{"formula": "TiRbCl3", "sg": "P6_3/mmc, hexagonal", "xc": "r²SCAN", "max. atomic moment [μB]": 1.36, "saturation magnetisation μ_0M_s [T]": 0.00}
{"formula": "Ra2UZrO6", "sg": "Fm-3m", "xc": "r2SCAN+U", "max. atomic moment [μB]": 1.66, "saturation magnetisation μ_0M_s [T]": 0.00, "energy by which FM order is favored over the best competing order [meV per magnetic atom]": -1}
{"formula": "TiFe5Si2", "sg": "P4/mmm", "xc": "r²SCAN", "remark": "the magnetic order is undecided", "max. atomic moment [μB]": 2.86, "saturation magnetisation μ_0M_s [T]": 0.54, "absolute spin polarisation at the Fermi level [%]": 75, "energy by which FM order is favored over the best competing order [meV per magnetic atom]": -1}
{"formula": "Cr3Ga2O8", "sg": "C2/m, monoclinic", "xc": "HSE", "max. atomic moment [μB]": 2.40, "saturation magnetisation μ_0M_s [T]": 0.00, "energy by which FM order is favored over the best competing order [meV per magnetic atom]": -2}
{"formula": "Na6Cu9P8O32", "sg": "P-1, triclinic", "xc": "r²SCAN", "remark": "the magnetic order is undecided", "max. atomic moment [μB]": 0.70, "saturation magnetisation μ_0M_s [T]": 0.02, "energy by which FM order is favored over the best competing order [meV per magnetic atom]": -10}
{"formula": "Nb4Fe3KO12", "sg": "Im-3, cubic", "xc": "r2SCAN+U", "remark": "the magnetic order is undecided", "max. atomic moment [μB]": 3.43, "saturation magnetisation μ_0M_s [T]": 0.00, "absolute spin polarisation at the Fermi level [%]": 0.0, "energy by which FM order is favored over the best competing order [meV per magnetic atom]": -1}
{"formula": "LiV2Cl5", "sg": "C2221", "xc": "r2SCAN+U+rVV10", "max. atomic moment [μB]": 2.42, "saturation magnetisation μ_0M_s [T]": 0.00, "energy by which FM order is favored over the best competing order [meV per magnetic atom]": -133.6}
{"formula": "Cs2FeO5As", "sg": "C222_1, orthorhombic", "xc": "r2SCAN+U", "max. atomic moment [μB]": 3.72, "saturation magnetisation μ_0M_s [T]": 0.00, "energy by which FM order is favored over the best competing order [meV per magnetic atom]": -205}
{"formula": "Ni2O5S", "sg": "I4_1/amd, tetragonal", "xc": "r2SCAN+U", "max. atomic moment [μB]": 1.69, "saturation magnetisation μ_0M_s [T]": 0.00, "energy by which FM order is favored over the best competing order [meV per magnetic atom]": -2}
{"formula": "FeLaCaO4", "sg": "I4mm, tetragonal", "xc": "r²SCAN", "max. atomic moment [μB]": 3.65, "saturation magnetisation μ_0M_s [T]": 0.00, "energy by which FM order is favored over the best competing order [meV per magnetic atom]": -264}
{"formula": "Rb2NaVF6", "sg": "Fm-3m", "xc": "r2SCAN+U", "max. atomic moment [μB]": 1.54, "energy by which FM order is favored over the best competing order [meV per magnetic atom]": 0.0}
{"formula": "Cr3Na4F12", "sg": "P4_2/n, tetragonal", "xc": "r2SCAN+U", "remark": "the magnetic order is undecided", "max. atomic moment [μB]": 3.10, "saturation magnetisation μ_0M_s [T]": 0.49, "energy by which FM order is favored over the best competing order [meV per magnetic atom]": 0.0}
{"formula": "Ni3O6H2", "sg": "P-1, triclinic", "xc": "r²SCAN", "max. atomic moment [μB]": 1.61, "saturation magnetisation μ_0M_s [T]": 0.00, "energy by which FM order is favored over the best competing order [meV per magnetic atom]": -11}
{"formula": "NiFe3Sr2As4", "sg": "Ccce, orthorhombic", "xc": "r²SCAN", "max. atomic moment [μB]": 2.83, "saturation magnetisation μ_0M_s [T]": 0.00, "absolute spin polarisation at the Fermi level [%]": 0.0, "energy by which FM order is favored over the best competing order [meV per magnetic atom]": -201}
{"formula": "Cu3Nb2O8", "sg": "P-1", "expt.": "ordered moment 0.69 μB (triclinic, polar helicoidal magnetic phase, powder, for Cu, 1.6 K)", "xc": "r²SCAN", "max. atomic moment [μB]": 0.66, "saturation magnetisation μ_0M_s [T]": 0.00, "energy by which FM order is favored over the best competing order [meV per magnetic atom]": -11}
{"formula": "AuPdMn", "sg": "P4/nmm, tetragonal", "xc": "r²SCAN", "max. atomic moment [μB]": 4.12, "saturation magnetisation μ_0M_s [T]": 0.00, "absolute spin polarisation at the Fermi level [%]": 0.0, "energy by which FM order is favored over the best competing order [meV per magnetic atom]": -45.6}
{"formula": "Ni3YSi2", "sg": "P6/mmm, hexagonal", "xc": "r²SCAN", "max. atomic moment [μB]": 0.23, "saturation magnetisation μ_0M_s [T]": 0.11, "absolute spin polarisation at the Fermi level [%]": 4, "energy by which FM order is favored over the best competing order [meV per magnetic atom]": 2}
{"formula": "Cs2Fe2AuO3", "sg": "R32", "xc": "r²SCAN", "max. atomic moment [μB]": 3.27, "saturation magnetisation μ_0M_s [T]": 0.00, "energy by which FM order is favored over the best competing order [meV per magnetic atom]": -354.8}
{"formula": "Mg2NiMnO4", "sg": "P4/mmm", "xc": "GGA-PBE", "max. atomic moment [μB]": 3.86, "saturation magnetisation μ_0M_s [T]": 0.00, "absolute spin polarisation at the Fermi level [%]": 0.0, "energy by which FM order is favored over the best competing order [meV per magnetic atom]": -65}
{"formula": "TlV2F6", "sg": "C2/m", "xc": "r2SCAN+U", "max. atomic moment [μB]": 2.01, "saturation magnetisation μ_0M_s [T]": 0.40, "absolute spin polarisation at the Fermi level [%]": 100}
{"formula": "beta′-NiLiPO4", "expt.": "NiLiPO4 (olivine, Pnma): ordered moment 2.2 μB (for Ni)", "xc": "HSE", "max. atomic moment [μB]": 1.74, "saturation magnetisation μ_0M_s [T]": 0.00, "energy by which FM order is favored over the best competing order [meV per magnetic atom]": -6}
{"formula": "FeNiCu2O4", "sg": "P2/m, monoclinic", "xc": "r²SCAN", "remark": "the magnetic order is undecided", "max. atomic moment [μB]": 3.76, "saturation magnetisation μ_0M_s [T]": 0.00, "absolute spin polarisation at the Fermi level [%]": 0.0, "energy by which FM order is favored over the best competing order [meV per magnetic atom]": -1}
{"formula": "Fe2NiSiO6", "sg": "R3, rhombohedral", "xc": "r2SCAN+U", "max. atomic moment [μB]": 3.93, "saturation magnetisation μ_0M_s [T]": 1.00, "energy by which FM order is favored over the best competing order [meV per magnetic atom]": -57}
{"formula": "PdNiK2F6", "sg": "P4/mmm, tetragonal", "xc": "HSE", "max. atomic moment [μB]": 1.73, "saturation magnetisation μ_0M_s [T]": 0.00}